First-principles data

Q: What does DFT-HSE06 give for a (001)-oriented surface of TeO$_{2}$ (P4$_{3}$2$_{1}$2) (5.6 Å film)?
A: The calculated band gap is 2.19 eV.
When bulk TeO2 (P41212) is measured, the band gap is 3.58 eV (powder, 295 K, diffuse reflectance).

Q: What does DFT-HSE06 give for a (010)-oriented surface of ZnTiO$_{3}$ (Pna2$_{1}$) (7.6 Å film)?
A: The electron affinity is 3.59 eV.

Q: What does r2SCAN+rVV10 give for a (11$\bar{2}$0)-oriented surface of wurtzite MgTe (11.4 Å film)?
A: The ionization potential is 6.15 eV.

Task: estimate the DFT-PBE result for a (001)-oriented surface of monoclinic ZrO$_{2}$ (P2$_{1}$/c) (5.3 Å film).
Answer: electron affinity 3.10 eV
Experimentally, ZrO2 (phase not stated) has an electron affinity of 2.5 eV.

Task: estimate the PBE+D3(BJ) result for an atomically thin sheet of TaWS$_{4}$ (Cm) (1 layer).
Answer: cleavage energy 0.57 J/m²

Q: What does PBE0@PBE give for an atomically thin sheet of ordered Al$_{0.75}$Ga$_{0.25}$Te?
A: The ionization potential is 5.59 eV.

Q: What does DFT-PBE give for Ti substituting for Ta in TaNi3 (Pmmn) (1 in 8)?
A: The lattice constant a is 4.233 Å, the lattice constant b is 5.114 Å, the lattice constant c is 4.551 Å, the mean distance from the doped site to its 12 nearest neighbours is 2.592 Å and the change in volume per atom is -0.505 %.

Task: estimate the DFT-PBE result for a neutral W vacancy in WNb2 (P-3m1) (under +1% of biaxial strain in the (0001) plane ({111} on the underlying cubic axes), 27-atom cell, W-rich).
Answer: defect formation energy 3.79 eV